According to HSE06 hybrid DFT, LiTiPtIn (F-43m) has a calculated band gap of 1.36 eV.
At the HSE06 hybrid DFT level, RhVO4 (I41md) shows a calculated band gap of 1.31 eV.
At the r²SCAN+rVV10 level, SrSe15O31 (Pm) shows a calculated band gap of 3.52 eV.
Measurements on PdSeS (PdS2 type) find a band gap of 0.65 eV. At the HSE06 hybrid DFT level, PdSeS (Cc) shows a calculated band gap of 1.68 eV.
According to HSE06 hybrid DFT, AgScSe2 (R-3m) has a calculated band gap of 1.90 eV.
At the GW (G₀W₀@r²SCAN) level, LiBiS2 (R-3m) (start: r²SCAN) shows a calculated band gap of 2.14 eV.
At the r²SCANh level, AgCuB2S4 (I-4) shows a calculated band gap of 2.81 eV.
At the DD-r²SCANH level, calcite-type scandium borate shows a calculated band gap of 7.77 eV.
According to HSE06 hybrid DFT, Mg2GeTeBr4 (R-3m) has a calculated band gap of 0.51 eV.
According to HSE06 hybrid DFT, Cs2GeSi (C2/c) has a calculated band gap of 1.99 eV.
When CeRu2Si2 (I4/mmm) is measured, the band gap is 0 eV (a metal, no gap). At the r2SCAN meta-GGA level, CeRu2Si2 (I4/mmm) shows a calculated band gap of 0.00 eV.
At the r2SCAN meta-GGA level, Li3BeBrF4 (R3m) shows a calculated band gap of 6.54 eV.